DFT results

We ran r2SCAN on monoclinic FeY₂Si₂ (C2/m, #12) and found that its heat of formation is -0.7 eV per atom.

When orthorhombic Ca₇Sb₃O₂ (Cmmm, #65) is calculated with vdW-DF-cx, the heat of formation is -1.7 eV per atom.

We ran HSE06 on monoclinic GePN₃ (P2₁, #4) and found that its heat of formation is -0.2 eV per atom.

We ran r2SCAN on orthorhombic calcium metavanadate (Pbcn, #60) and found that its heat of formation is -2.8 eV per atom. In experiments on CaV2O6 (C2/m), the formation enthalpy is -2329 kJ/mol, or -2.682 eV/atom (298 K, Kubaschewski's thermochemical tables).

We ran r2SCAN on Pa2Co2Al (P4/mbm) and found that its heat of formation is -0.4 eV per atom.

We ran r2SCAN on Mg2Pd6P (Immm) and found that its heat of formation is -0.6 eV per atom.

When C15 Cu₂Mg is calculated with r2SCAN, the heat of formation is -0.1 eV per atom. Measurements on it find a formation enthalpy of -33.55 kJ/mol (298 K).

We ran r2SCAN on orthorhombic iron monoboride (Cmcm, #63) and found that its heat of formation is -0.3 eV per atom. In experiments on FeB (Pnma), the formation enthalpy is -17 kcal/mol (298 K).

When tetragonal Sn₂AuPtBa (P4/nmm, #129) is calculated with r2SCAN, the heat of formation is -0.8 eV per atom.

We ran r2SCAN on double perovskite WMgLaNaO₆ (C2/m, #12) and found that its heat of formation is -2.9 eV per atom.

We ran r2SCAN+rVV10 on hexagonal In₂SrP₂ (P6₃/mmc, #194) and found that its heat of formation is -0.8 eV per atom.

When La3Ge2Cl (C2/m) is calculated with r2SCAN, the heat of formation is -1.4 eV per atom.

When rhombohedral Ti₃La₄O₁₂ (R3̄, #148) is calculated with PBEsol, the heat of formation is -3.4 eV per atom.

When SrCa3Hf4O12 (Pm) is calculated with HSE06, the heat of formation is -3.5 eV per atom.

When orthorhombic SnRe₅Ti₆ (Immm, #71) is calculated with r2SCAN, the heat of formation is -0.4 eV per atom.

When monoclinic Ti₅ZrC₆ (C2/m, #12) is calculated with r2SCAN, the heat of formation is -0.9 eV per atom.

We ran r2SCAN on Sc5Pt2 (C2/c) and found that its heat of formation is -0.9 eV per atom.

We ran r2SCAN on tetragonal ZnBa₂F₆ (I4/mmm, #139) and found that its heat of formation is -3.7 eV per atom.

We ran r2SCAN on Ir3Ge5 (P21/c) and found that its heat of formation is -0.3 eV per atom.

We ran r2SCAN on Mo (Im-3m) and found that its heat of formation is 0.0 eV per atom.

When orthorhombic NiCoY (Imma, #74) is calculated with r2SCAN, the heat of formation is -0.2 eV per atom.

We ran r2SCAN on CuBeGaSe3 (Cc) and found that its heat of formation is -0.7 eV per atom.

We ran r2SCANh on In2Mo3O12 (Pbcn) and found that its heat of formation is -2.0 eV per atom.

When Aurivillius-phase W₂Bi₂O₉ (Pbcn, #60) is calculated with r2SCAN+rVV10, the heat of formation is -2.0 eV per atom.